Simulation summary

[BLYP] BiMg2VO6 (space group Pnma) (remark: of the electrons alone, at long wavelengths): real part of the refractive index = 1.97, birefringence δ = 0.183
[r2SCAN with independent particles and r2SCAN's gap, at 589 nm] diamond (C), structure from r2SCAN relaxation: real part of the refractive index = 2.43, birefringence δ = 0.000; vs measured: refractive index = 2.4173 (at 589.3 nm); C (graphite, P63/mmc): size of the birefringence = 0.5 (single crystal)
[DFT-LDA] B2 CsI (remark: of the electrons alone, at long wavelengths): real part of the refractive index = 1.93, birefringence δ = 0.000; vs measured: refractive index = 1.788 (undoped)
[r²SCAN] orthorhombic BiTaO4, using r2SCAN+D4 cell and atomic positions (remark: of the electrons alone, at long wavelengths): real part of the refractive index = 2.32, birefringence δ = 0.0677
[GGA-PBE] Ba2TiGe2O8 (space group Cmm2) (remark: of the electrons alone, at long wavelengths): real part of the refractive index = 1.86, birefringence δ = 0.0443
[HSE] sillenite-type Bi12GeO20 (remark: of the electrons alone, at long wavelengths): real part of the refractive index = 2.29, birefringence δ = 0.000; vs measured: refractive index = 2.54 (single crystal, at 660 nm)
[HSEsol] CdCl2-type NiI2 (remark: of the electrons alone, at long wavelengths): real part of the refractive index = 2.35, birefringence δ = 0.413
[GGA-PBEsol] β-PbF2, structure from r2SCAN relaxation (remark: on the structure from r²SCAN, of the electrons alone, at long wavelengths): real part of the refractive index = 1.84, birefringence δ = 0.000; vs measured: refractive index = 1.7611 (at 632.8 nm, 293 K, prism refractometer)
[revPBE+D3] kyawthuite (BiSbO4) (space group C2/c) (remark: of the electrons alone, at long wavelengths): real part of the refractive index = 2.37, birefringence δ = 0.117
[r2SCAN0] BaGa2Si2O8 (space group C2/c) (remark: of the electrons alone, at long wavelengths): real part of the refractive index = 1.59, birefringence δ = 0.0154
[BLYP] cubic BaF2 (space group Fm-3m) (remark: of the electrons alone, at long wavelengths): real part of the refractive index = 1.51, birefringence δ = 0.000; vs measured: refractive index = 1.46 (infrared window material)
[HSEsol] ZnAl2O4 spinel (remark: of the electrons alone, at long wavelengths): real part of the refractive index = 1.77, birefringence δ = 0.000; vs measured: refractive index = 1.805 (spinel, at 589 nm, artificial)
[r2SCAN0] Li2SO4·H2O (space group P2_1) (remark: of the electrons alone, at long wavelengths): real part of the refractive index = 1.45, birefringence δ = 0.0276; vs measured: refractive index = 1.488 (at 589 nm, greatest principal value, sodium D line), size of the birefringence = 0.025 (single crystal, at 532 nm)
[HSEsol] cubic BaSnO3 (remark: of the electrons alone, at long wavelengths): real part of the refractive index = 2.02, birefringence δ = 0.000; vs measured: refractive index = 2.35 (single crystal, at 355 nm, melt-grown, ellipsometry)
[PBE+D3] Sr(N3)2 (space group Fddd) (remark: of the electrons alone, at long wavelengths): real part of the refractive index = 1.72, birefringence δ = 0.396
[GGA-PBEsol] Si (remark: of the electrons alone, at long wavelengths): real part of the refractive index = 3.65, birefringence δ = 0.000; vs measured: refractive index = 3.42 (mid-infrared)